Calculated properties

In the lab, Cu2SnS3 (Cc) shows a = 6.65, b = 11.53, c = 6.66 Å (powder, on the paper's own axes). With vdW-DF-cx, we obtain for Cu2SnS3 (Cc) a lattice constant a of 6.624 Å, a lattice constant b of 11.467 Å, a lattice constant c of 6.653 Å and a cell angle β of 109.68 degrees.
With rev-vdW-DF2, we obtain for monoclinic EuK₂SiSe₅ (P2₁/c) a spin moment of Eu of 6.74 μB.
In experiments on NbO2 (I41/a), a = 13.7, c = 5.987 Å (low-temperature tetragonal, 298 K). Calculations on α-NbO₂ with DFT (PBE) yield a lattice constant a of 13.785 Å and a lattice constant c of 6.046 Å.
Experimentally, Zn2Zr (Fd-3m) has a Debye temperature of 327 K (cubic Laves, MgCu2 type, calorimetric, low-temperature heat capacity). Calculations on C15 Zn₂Zr with r2SCANh yield a Debye temperature of 414 K.